First-principles data

Ca2PdRhZn (space group Cm); r2SCAN meta-GGA; lattice constant a: 7.077 Å; lattice constant b: 8.653 Å; lattice constant c: 4.138 Å; density: 5.723 g/cm³; mean distance to the nearest neighbour: 2.716 Å; mean distance from Pd to its 10 nearest neighbours: 2.906 Å
Cd3Se7Zn4 (space group R3m), +1% isotropic strain within the (0001) plane; HSE06 hybrid DFT; lattice constant a: 4.197 Å; lattice constant c: 71.36 Å; density: 5.269 g/cm³; mean distance to the nearest neighbour: 2.521 Å; shortest distance from Cd to its first shell of neighbours: 2.620 Å; longest distance from Cd to its first shell of neighbours: 2.652 Å
La2S2Te (space group Immm); r2SCAN meta-GGA; lattice constant a: 4.513 Å; lattice constant b: 5.524 Å; lattice constant c: 14.52 Å; density: 4.307 g/cm³; mean distance to the nearest neighbour: 2.947 Å; mean distance from Te to its 4 nearest neighbours: 3.258 Å
Al2CNOSc (space group R-3m), uniaxial strain ∥ [11-20]: -1.5%; r2SCAN meta-GGA; lattice constant a: 3.222 Å; lattice constant c: 44.57 Å; density: 3.537 g/cm³; mean distance to the nearest neighbour: 1.963 Å; shortest distance from O to its first shell of neighbours: 1.860 Å; longest distance from O to its first shell of neighbours: 1.860 Å
Na2S4SbSc (space group P2/m); r2SCAN meta-GGA; lattice constant a: 6.762 Å; lattice constant b: 3.856 Å; lattice constant c: 6.949 Å; density: 3.296 g/cm³; mean distance to the nearest neighbour: 2.701 Å; β of the conventional cell: 108.5 °
CaIrLa2 (space group R3m), at p = 6 GPa; r2SCAN meta-GGA; lattice constant a: 4.065 Å; lattice constant c: 26.12 Å; density: 6.798 g/cm³; mean distance to the nearest neighbour: 3.002 Å; shortest distance from Ir to its first shell of neighbours: 2.788 Å; longest distance from Ir to its first shell of neighbours: 2.812 Å
BeSeTe2Zn2 (space group P3m1); HSE06 hybrid DFT; lattice constant a: 7.139 Å; lattice constant b: 4.122 Å; lattice constant c: 10.10 Å; density: 5.295 g/cm³; mean distance to the nearest neighbour: 2.439 Å; mean distance from Te to its 4 nearest neighbours: 2.572 Å
ordered Cd0.5Hg0.25Mg0.25S (space group Pmm2); HSE06 hybrid DFT; lattice constant a: 4.135 Å; lattice constant b: 8.241 Å; lattice constant c: 5.835 Å; density: 4.826 g/cm³; mean distance to the nearest neighbour: 2.502 Å
AgAuS (space group P21/m), -2% isotropic strain within the (100) plane; r2SCAN+D3(BJ); lattice constant a: 4.120 Å; lattice constant b: 5.838 Å; lattice constant c: 5.631 Å; density: 8.626 g/cm³; mean distance to the nearest neighbour: 2.400 Å; shortest distance from Ag to its first shell of neighbours: 2.505 Å [measured: unstrained AgAuS (petrovskaite): density = 9.44 g/cm³ (X-ray density)]
Cs3FO4S (space group P-43m); HSE06 hybrid DFT; lattice constant a: 5.977 Å; density: 3.996 g/cm³; mean distance to the nearest neighbour: 2.151 Å
ordered In0.5Al0.5P0.5Sb0.5 (space group R3m), -2.4% isotropic strain within the (0001) plane; r2SCAN meta-GGA; lattice constant a: 4.127 Å; lattice constant c: 21.44 Å; density: 4.640 g/cm³; mean distance to the nearest neighbour: 2.537 Å; shortest distance from Al to its first shell of neighbours: 2.473 Å; longest distance from Al to its first shell of neighbours: 2.651 Å
1T-Te2Zr; r2SCAN+D3(BJ); lattice constant a: 3.986 Å; lattice constant c: 6.708 Å; density: 6.233 g/cm³; mean distance to the nearest neighbour: 2.902 Å; shortest distance from Te to its first shell of neighbours: 2.902 Å; longest distance from Te to its first shell of neighbours: 2.902 Å [measured: a = 3.946, c = 6.624 Å (single crystal, single-crystal X-ray diffraction), density = 6.38 g/cm³]
ClH6IO2 (space group R3m), -1% isotropic strain within the (0001) plane; HSE06+D3; lattice constant a: 4.907 Å; density: 2.308 g/cm³; mean distance to the nearest neighbour: 1.231 Å; shortest distance from I to its first shell of neighbours: 2.264 Å; longest distance from I to its first shell of neighbours: 2.264 Å; strain normal to the (0001) plane: 1.675 %
F6HgNaRb (space group P312); r2SCAN meta-GGA; lattice constant a: 5.833 Å; density: 4.033 g/cm³; mean distance to the nearest neighbour: 2.184 Å
MgPb2S2Se (space group I4/mmm), at p = 2 GPa; DFT (PBEsol); lattice constant a: 4.051 Å; lattice constant c: 17.05 Å; density: 6.906 g/cm³; mean distance to the nearest neighbour: 2.702 Å; shortest distance from Mg to its first shell of neighbours: 2.549 Å; longest distance from Mg to its first shell of neighbours: 2.864 Å
YRuCu (space group Imma), +2% biaxial strain in the (001) plane; r2SCAN meta-GGA; lattice constant a: 5.184 Å; lattice constant b: 5.254 Å; lattice constant c: 7.588 Å; density: 8.148 g/cm³; mean distance to the nearest neighbour: 2.761 Å; shortest distance from Ru to its first shell of neighbours: 2.627 Å
Se2Te (space group C2), uniaxial strain ∥ [010]: -2%; HSE06+D3; lattice constant a: 8.087 Å; lattice constant b: 4.290 Å; lattice constant c: 5.220 Å; density: 5.240 g/cm³; mean distance to the nearest neighbour: 2.442 Å; shortest distance from Se to its first shell of neighbours: 2.379 Å
LaSeO3F (space group P-1); r2SCAN meta-GGA; lattice constant a: 4.693 Å; lattice constant b: 6.800 Å; lattice constant c: 7.403 Å; density: 4.047 g/cm³; mean distance to the nearest neighbour: 1.911 Å; mean distance from Se to its 3 nearest neighbours: 1.704 Å
V5Mo2 (space group I4/mmm); r2SCAN meta-GGA; lattice constant a: 3.037 Å; lattice constant c: 21.04 Å; density: 7.646 g/cm³; mean distance to the nearest neighbour: 2.613 Å; shortest distance from Mo to its first shell of neighbours: 2.625 Å; longest distance from Mo to its first shell of neighbours: 2.643 Å
LiNb3O8 (space group Cm), at p = 2 GPa; r2SCAN meta-GGA; lattice constant a: 12.90 Å; lattice constant b: 3.824 Å; lattice constant c: 6.700 Å; density: 4.367 g/cm³; mean distance to the nearest neighbour: 1.871 Å; shortest distance from Li to its first shell of neighbours: 1.856 Å
Sc2S3 (space group R-3c), +0.8% biaxial strain in the (11-20) plane; r2SCAN meta-GGA; lattice constant a: 6.480 Å; lattice constant c: 17.76 Å; density: 2.894 g/cm³; mean distance to the nearest neighbour: 2.558 Å; shortest distance from S to its first shell of neighbours: 2.556 Å; longest distance from S to its first shell of neighbours: 2.631 Å [measured: unstrained Sc2S3 (Fddd): density = 2.897 g/cm³ (pycnometry)]
ordered MgSe0.75Te0.25 (space group Cm), uniaxial strain ∥ [010]: +0.5%; r2SCAN meta-GGA; lattice constant a: 15.78 Å; lattice constant b: 4.336 Å; lattice constant c: 7.439 Å; density: 3.412 g/cm³; mean distance to the nearest neighbour: 2.604 Å; shortest distance from Mg to its first shell of neighbours: 2.568 Å
GaN (space group Cmc21); r2SCAN meta-GGA; lattice constant a: 3.189 Å; lattice constant b: 5.523 Å; lattice constant c: 5.194 Å; density: 6.080 g/cm³; mean distance to the nearest neighbour: 1.949 Å; mean distance from N to its 4 nearest neighbours: 1.951 Å [measured: GaN (P63mc): density = 6.15 g/cm³ (298 K)]
Cu2Ge2La (space group I4/mmm); DFT (PBEsol); lattice constant a: 4.176 Å; lattice constant c: 10.08 Å; density: 7.770 g/cm³; mean distance to the nearest neighbour: 2.592 Å [measured: a = 4.265, c = 10.17 Å (CeAl2Ga2 type)]
C49 Si2Zr, -1% isotropic strain within the (001) plane; r2SCAN meta-GGA; lattice constant a: 3.651 Å; lattice constant b: 14.71 Å; lattice constant c: 3.686 Å; density: 4.943 g/cm³; mean distance to the nearest neighbour: 2.566 Å; shortest distance from Zr to its first shell of neighbours: 2.712 Å [measured: Si2Zr (Cmcm): a = 3.698, b = 14.761, c = 3.665 Å (X-ray powder diffraction, on the paper's own axes); unstrained Si2Zr (Cmcm): density = 4.9 g/cm³ (theoretical density)]
α-AgGaO2 (space group R-3m); DFT (PBEsol); lattice constant a: 2.987 Å; lattice constant c: 18.55 Å; density: 7.286 g/cm³; mean distance to the nearest neighbour: 2.019 Å; shortest distance from Ag to its first shell of neighbours: 2.084 Å; longest distance from Ag to its first shell of neighbours: 2.084 Å [measured: a = 2.989, c = 18.523 Å (3-layer polytype, powder XRD)]
Nb4Se3S (space group P-6m2), at 15 GPa; r2SCAN meta-GGA; lattice constant a: 6.616 Å; lattice constant c: 3.389 Å; density: 8.280 g/cm³; mean distance to the nearest neighbour: 2.501 Å; shortest distance from Se to its first shell of neighbours: 2.575 Å; longest distance from Se to its first shell of neighbours: 2.613 Å
CuRhScZr (space group F-43m), at p = 6 GPa; r2SCAN meta-GGA; lattice constant a: 6.416 Å; density: 7.611 g/cm³; mean distance to the nearest neighbour: 2.778 Å; shortest distance from Zr to its first shell of neighbours: 2.778 Å; longest distance from Zr to its first shell of neighbours: 2.778 Å; change in volume: -3.971 %
CaZrGeO5 (space group C2/c), -1.6% biaxial strain in the (001) plane; r2SCAN meta-GGA; lattice constant a: 6.732 Å; lattice constant b: 9.001 Å; lattice constant c: 7.486 Å; density: 4.486 g/cm³; mean distance to the nearest neighbour: 1.878 Å; shortest distance from Ge to its first shell of neighbours: 1.750 Å
MgScZr (space group P3m1); r2SCAN meta-GGA; lattice constant a: 3.214 Å; lattice constant c: 7.965 Å; density: 3.740 g/cm³; mean distance to the nearest neighbour: 3.159 Å
InNZr2 (space group P63/mmc), -1.5% isotropic strain within the (0001) plane; r2SCAN meta-GGA; lattice constant a: 3.242 Å; lattice constant c: 15.08 Å; density: 7.530 g/cm³; mean distance to the nearest neighbour: 2.477 Å; shortest distance from N to its first shell of neighbours: 2.262 Å; longest distance from N to its first shell of neighbours: 2.262 Å [measured: unstrained InNZr2 (MAX phase, P63/mmc): a = 3.27, c = 14.83 Å; unstrained InNZr2 (hexagonal, P63/mmc): density = 7.53 g/cm³ (X-ray density)]
ordered Ga0.6Al0.4P0.4Sb0.6 (space group R3m); r2SCAN meta-GGA; lattice constant a: 4.156 Å; lattice constant c: 51.01 Å; density: 4.507 g/cm³; mean distance to the nearest neighbour: 2.483 Å